Simulation summary

In the lab, In2 Ir1 Li1 (Fm-3m) shows a volume of 16.88 Å³/atom (diffraction).
Q: What does r2SCAN give for In2 Ir1 Li1 [Fm-3m]?
A: The cell volume per atom is 17.0 Å^3/atom.

Q: What does GW (G₀W₀@LDA) give for ordered Cs0.5Rb0.5Cl [P4/mmm]?
A: The computed electronic band gap is 7.40 eV.

Q: What does LDA give for a freestanding sheet of Ga1 Na1 Se2 (at the lattice parameters of InGaSe2)?
A: The mean density of states in a window of roughly ±0.2 eV centred on E_F is 1.160 states/eV per atom.

Task: estimate the PBEsol result for Co1 Cu2 Pt1 [Pmmm].
Answer: calculated density 12.94 g/cm³, average nearest-neighbor distance 2.512 Å, unit cell dimension a 2.642 Å, b-axis lattice constant 3.563 Å, lattice parameter c 5.195 Å and average nearest-neighbor distance at the 12-coordinate Cu site 2.587 Å

Q: What does MACE-MPA-0 (machine-learned potential) give for ordered Ta0.25Nb0.75P [Pmm2] (biaxially strained by +1.2% in the (010) plane)?
A: The total energy per atom referenced to zero strain is 4.989 meV/atom and the ⟨σ_∥⟩ (tension positive) is 4.197 GPa.

In experiments on Ni (Fm-3m), the shear modulus is 73 GPa, the Young's modulus is 210 GPa (298 K) and the C11 is 246.5 GPa (cubic, single crystal, 298 K).
Q: What does LDA give for face-centered cubic nickel?
A: The mean density of states in a window of roughly ±0.2 eV centred on E_F is 1.688 states/eV per atom, the Fermi-surface average of v_F is 2.799 10⁵ m/s, the near-E_F spin polarization is -76.49 %, the isotropic shear modulus μ (Hill approximation) is 112.9 GPa, the Young's modulus (Voigt–Reuss–Hill average) is 295.1 GPa and the elastic constant C11 is 346.5 GPa.

Q: What does PBEsol give for Mo1 N5 Ta2 W2 [C2]?
A: The unit cell dimension a is 6.402 Å, the b-axis lattice constant is 4.989 Å, the lattice parameter c is 6.435 Å, the calculated density is 14.47 g/cm³, the average nearest-neighbor distance is 2.176 Å and the β (conventional cell) is 90.12 deg.

When Al3GaO6 (alloy, R-3c) is measured, the band gap is 7.88 eV (film, XPS energy-loss onset).
Task: estimate the PBE+D3(BJ) result for Al3GaO6 [R3] (+2% biaxial strain in the (0001) plane).
Answer: computed electronic band gap 4.31 eV

When Li3PO4 (Pmn21) is measured, the formation enthalpy is -2096 kJ/mol, or -2.715 eV/atom (powder, 298.15 K, evaluated thermochemical data).
Q: What does BLYP give for β-lithium orthophosphate?
A: The E_form is -2.44 eV atom⁻¹.

Task: estimate the r²SCAN+D3(BJ) result for Bi1 Sb1 Se1 Te2 [Cm] (biaxially strained by +1.5% in the (001) plane).
Answer: total energy per atom referenced to zero strain 2.256 meV/atom and ⟨σ_∥⟩ (tension positive) 0.755 GPa

Q: What does PBE give for Ag1 Cu2 In1 [P3m1]?
A: The cell volume per atom is 16.0 Å^3/atom.

Task: estimate the r²SCAN+rVV10 result for Mg1 Pd1 [Pm-3m] (at the lattice parameters of MgAg) (remark: without LO-TO splitting).
Answer: highest optical phonon frequency at Γ 190 cm^-1

Task: estimate the optB88-vdW result for Ta3SbO10 [Pmm2].
Answer: orientationally averaged effective hole mass (harmonic average) 2.020 m_e

Task: estimate the PBEsol result for Ge1 Si2 [Imma] (P = 4.5 GPa).
Answer: minimum optical phonon frequency ω_min at the Γ point (imaginary modes negative) 90.10 cm^-1

Q: What does PBE give for O3 Ti1 Y1 [Pm-3m]?
A: The mean density of states in a window of roughly ±0.2 eV centred on E_F is 0.383 states/eV per atom.

As measured, unstrained AlSb (zincblende, F-43m) has a band gap of 1.6 eV (0 K).
Task: estimate the r2SCAN result for AlSb [F-43m] (-2.4% uniaxial strain along [110]).
Answer: computed electronic band gap 1.29 eV